| Compound | Space group | Theory | Atomic volume [Å³/atom] | expt. |
|---|---|---|---|---|
| 3R-MoS2 | R3m, rhombohedral | r2SCAN+rVV10 | 18.0 | volume 17.61 Å³/atom (diffraction) |
| Na3Sc(BO3)2 | P2_1/c, monoclinic | r2SCAN | 11.0 | volume 11.13 Å³/atom (153 K, diffraction) |
| Sr2CoSeO6 | Fm-3m, cubic | r2SCAN | 11.6 | - |
| Sc6Ir7Al16 | Fm-3m, cubic | r2SCAN | 16.1 | - |
| Ba2CaBr6 | Immm, orthorhombic | r2SCAN | 35.6 | - |
| Na4ZnPCl3 | P6_3/mmc, hexagonal | r2SCAN+rVV10 | 21.1 | - |
| Li3TiSbO6 | C2, monoclinic | r2SCAN | 10.3 | - |
| LiZr2Pb | Fm-3m, cubic | r2SCAN | 21.4 | - |